Calculated properties

PBEsol gives a (001) film of NbC (about 9 Å thick, with Hf for the outermost Nb) a WF of 3.61 eV.

r2SCAN+rVV10 predicts that an atomically thin sheet of GeCrTe$_3$ (R$\bar{3}$) (thickness of 2 layers) has an electron affinity χ of 4.59 eV.

PBEsol gives a (001)-oriented surface of alpha-cristobalite SiO$_2$ (P4$_1$2$_1$2) (5.3 Å thin film) an average nearest-neighbour interatomic distance of 1.571 angstrom, an extent of the slab's atomic coordinates along the surface normal of 3.891 angstrom and a minimum nearest-neighbour distance of 1.523 angstrom.

PET-OMAD-S (machine-learned potential) predicts that a neutral tantalum-on-molybdenum antisite defect in TaMoS$_2$Se$_2$ (P3m1) (relative to the pure elements, supercell of 24 atoms) (remark: doubtful: it includes the strain energy of another functional's geometry) has a defect formation energy of -0.70 eV.

In experiments on Al0.5In0.5N (alloy, wurtzite, P63mc), the optical gap is 2.56 eV (film, sputtered on sapphire, degenerate n-type 10^20-10^21 cm-3, Burstein-Moss shifted). PBE gives an oxygen dopant on a nitrogen site (site 2 of 2) in InAlN$_2$ (Pna2$_1$) (6.25% O doping) a theoretical largest energy gap near the Fermi level of 1.318 eV and a theoretical ε(lowest unoccupied) − ε(highest occupied) of 0.000 eV.

PBEsol gives InGa3P2Sb2 (Cm) a ΔE$_f$ of -0.19 eV/atom.

HSE06 gives GaAlAs$_2$ (Cm) a theoretical band gap of 1.55 eV.

MACE-MPA-0 (machine-learned potential) predicts that a (100)-oriented surface of beta-Ga$_2$O$_3$ (C2/m) (11.9 Å thin film) has an E$_{surf}$ of 0.44 J/m2.

PBE gives a (110)-oriented surface of TaCo$_2$Al (P4/mmm) (5.9 Å thin film) (remark: doubtful: it includes the strain energy of another functional's geometry) an E$_{surf}$ of 2.40 J/m2.

PET-OMat-S (machine-learned potential) gives a neutral indium self-interstitial in In$_2$PAs (P3m1) (relative to the pure elements, supercell of 32 atoms) a defect formation energy of 1.76 eV.

PBEsol predicts that the (100) surface of rutile VO2 (P42/mnm) (9.1 Å film) (remark: doubtful: differences from other cells or methods may come from unequal k-meshes, smearings or other settings) has a largest atomic spin magnetic moment of 0.973 μB.

r2SCAN+rVV10 gives Fe$_5$CoRhPd$_3$ (P4mm) a net magnetization of 1.95 μB per atom.

PBEsol gives TiMoN$_2$ (P$\bar{6}$m2) (remark: without LO-TO splitting) a highest optical phonon frequency at Γ of 605 1/cm.

PBEsol gives the (100) surface of LaSbTe (P4/nmm) (6.5 Å film) a WF of 4.30 eV.

SevenNet-0 (machine-learned potential) predicts that the (010) surface of Ga4AsSb3 (Cm) (6.4 Å film) has an E$_{surf}$ of 0.38 J/m2.

vdW-DF2 predicts that Ge substituting for As in chalcopyrite MgSiAs2 (I-42d) (1 in 16) has a total spin moment per cell of 1 μB and a largest atomic spin magnetic moment of 0.465 μB.

revTPSS predicts that Li$_4$SSe (R$\bar{3}$m) (remark: doubtful: it includes the strain energy of another functional's geometry) has a ΔE$_f$ of -1.36 eV/atom.

r2SCAN+D3(BJ) gives BiSbSe$_3$ (R3m) a conduction-band effective mass of 0.14 m_e.

PBEsol gives a (11$\bar{2}$0)-oriented surface of Ca$_2$NCl (R$\bar{3}$m) (10.9 Å thin film) a valence band maximum below the vacuum level of 3.00 eV.

r2SCAN+rVV10 gives CdMgTe$_2$ (P3m1) a theoretical band gap of 1.87 eV.

PBE gives the (010) surface of TiVSi4 (Amm2) (6.9 Å film) a WF of 4.58 eV.

PET-MAD-S 1.6 (machine-learned potential) gives MoP$_2$ (C2/m) a cell volume per atom of 14.7 Å³ per atom.

PBEsol gives a (001)-oriented surface of pyrite-type AuSb$_2$ (10.0 Å thin film) a D(E) averaged from about 0.2 eV below to about 0.2 eV above E$_F$ of 0.365 states/eV per atom.

PET-OMat-S (machine-learned potential) gives Sr2Pd3Pt (R-3m) a transverse sound velocity v$_t$ of the polycrystalline aggregate of 1.941 km s⁻¹ and a Debye temperature derived from elastic moduli of 235.8 K.

Measurements on GaAlO3 (alloy, R-3c) find a band gap of 6.45 eV (film, XPS energy-loss onset). HSE06@PBE gives the (11-20) surface of GaAlO3 (R3c) (4.9 Å film) a theoretical band gap of 3.71 eV.

PBE predicts that the (11-20) surface of PbSb2O6-type SrSb2O6 (P-31m) (8.1 Å film) has an average nearest-neighbour interatomic distance of 2.018 angstrom, an extent of the slab's atomic coordinates along the surface normal of 7.381 angstrom and a minimum nearest-neighbour distance of 1.861 angstrom.

r2SCAN gives a neutral vacant tungsten site in W$_2$MoCrN$_4$ (P$\bar{3}$m1) (32-atom simulation cell) (remark: doubtful) a largest atomic spin magnetic moment of 2.288 μB.

Measurements on SrSe (Fm-3m) find an electron affinity of 1.77 eV (temperature dependence of conductivity and thermionic emission). HSE06@PBE predicts that a (110)-oriented surface of NaCl-type SrSe (19.7 Å thin film) has an electron affinity χ of 1.99 eV.

PBEsol predicts that a (10$\bar{1}$0)-oriented surface of Pt$_2$Al$_3$ (P$\bar{3}$m1) (10.9 Å thin film) has a D(E) averaged from about 0.2 eV below to about 0.2 eV above E$_F$ of 0.276 states/eV per atom.

PBEsol gives a (010)-oriented surface of GeSiO$_4$ (Cmmm) (12.3 Å thin film) an electron affinity χ of 5.44 eV.

r2SCAN gives Cl substituting for S (site 5 of 6) in HfNbSnS6 (P3m1) (1 in 24) (remark: doubtful: it includes the strain energy of another functional's geometry) a ΔE$_{sub}$ of -1.09 eV.

PBE predicts that a neutral nickel self-interstitial in hexagonal perovskite RbNiCl$_3$ (relative to the pure elements, supercell of 30 atoms) has a defect formation energy of 1.77 eV.